As measured, bulk GeBiSbTe4 (trigonal, R-3m) has a band gap of 0.2 eV. According to B3LYP, a sheet of GeBiSbTe4 (R3m) (1 layer) has a theoretical E_gap of 0.98 eV. According to HSE06@PBE, the (010) surface of HfSnO₄ (Cmmm, no. 65) (13.6 Å film) has a theoretical E_gap of 3.67 eV. As measured, Si0.5Ge0.5 (alloy, amorphous) has an optical gap of 1.43 eV (film, hydrogenated a-Si,Ge:H, about 50 at.% Ge, magnetron sputtered, Tauc plot). According to HSE06, the (110) surface of zinc-blende SiGe (F-43m) (11.9 Å film, hydrogen-capped) has a theoretical E_gap of 1.72 eV. Experiment gives bulk Cs2O (R-3m) a band gap of 2.0 eV (approximate). At the HSE06 level, the (112̄0) surface of Cs₂O (R3̄m, no. 166) (8.5 Å film) shows a theoretical E_gap of 1.37 eV. At the LDA level, the (101̄1) surface of TiCo₆Ge₆ (P6/mmm, no. 191) (3.8 Å film) shows a theoretical E_gap of 0.00 eV. At the r2SCAN level, the (010) surface of InGaAl2N4 (Cm) (6.5 Å film) shows a theoretical E_gap of 1.95 eV. In experiments on InPO4 (Cmcm), the band gap is 4.5 eV (orthorhombic). According to MS2, CrVO4-type InPO4 (Cmcm) has a theoretical E_gap of 2.98 eV. Experiment gives bulk CsMgCl3 (P63/mmc) a band gap of 8.5 eV. At the AM05 level, the (112̄0) surface of hexagonal CsMgCl₃ (7.4 Å film) shows a theoretical E_gap of 5.37 eV. At the LDA level, a sheet of ZrSn2S6 (C2/m) (1 layer) shows a theoretical E_gap of 0.85 eV. In the lab, bulk Li2O (Fm-3m) shows a band gap of 8.0 eV. According to HSE06@PBE, the (111) surface of Li₂O (Fm3̄m, no. 225) (5.3 Å film) has a theoretical E_gap of 4.24 eV. At the PBEsol level, the (112̄0) surface of MgAl₂Si₂ (P3̄m1, no. 164) (6.1 Å film) shows a theoretical E_gap of 0.00 eV. At the PBE level, the (010) surface of Y₂Sc₃N₅ (Immm, no. 71) (4.7 Å film) shows a theoretical E_gap of 0.52 eV. At the HSE06@PBE level, an atomically thin sheet of HfZr₃S₈ (P3̄m1, no. 164) (1 layer) shows a theoretical E_gap of 2.08 eV. Measurements on SiO2 (P3121) find a band gap of 9.0 eV (quartz, approximate). At the HSEsol level, alpha-quartz SiO₂ shows a theoretical E_gap of 7.49 eV. Experiment gives bulk Li3Bi (Fm-3m) a band gap of 0.7 eV (thermal gap). According to PBE, the (0001) surface of Li₃Bi (P6₃/mmc, no. 194) (17.0 Å film) has a theoretical E_gap of 0.66 eV. According to PBE, BaAg₂S₂ (P3̄m1, no. 164) has a theoretical E_gap of 0.85 eV. According to PBEsol, the (001) surface of Ta₂NbC₃ (Immm, no. 71) (19.0 Å film) has a theoretical E_gap of 0.00 eV. Experiment gives BN (P-6m2) an optical gap of 5.83 eV (film, 1 layer, UV-vis absorption). At the r2SCAN level, an atomically thin sheet of BN (P6̄m2, no. 187) (2 layers) shows a theoretical E_gap of 5.05 eV. According to LDA, Al4BSb2As3 (Imm2) (remark: doubtful: the gap is so narrow that the bands may be crossed or inverted) has a theoretical E_gap of 0.07 eV. According to LDA, Au₂BrCl (I4̄m2, no. 119) has a theoretical E_gap of 1.05 eV. Experiment gives bulk PbSnS2 (Pnma) an optical gap of 1.05 eV. At the HSE06@PBE level, the (010) surface of PbSnS2 (Amm2) (10.2 Å film) shows a theoretical E_gap of 1.53 eV. When bulk YBi (Fm-3m) is measured, the band gap is 0 eV (metallic, no gap). At the WC level, the (001) surface of rock-salt YBi (Fm-3m) (12.7 Å film) shows a theoretical E_gap of 0.00 eV. As measured, bulk LiInTe2 (chalcopyrite, I-42d) has a band gap of 1.46 eV. According to HSE06@PBE, the (110) surface of chalcopyrite LiInTe₂ (11.5 Å film) has a theoretical E_gap of 2.36 eV. At the PW91 level, KAgCu₆O₄ (R3̄m, no. 166) shows a theoretical E_gap of 1.09 eV.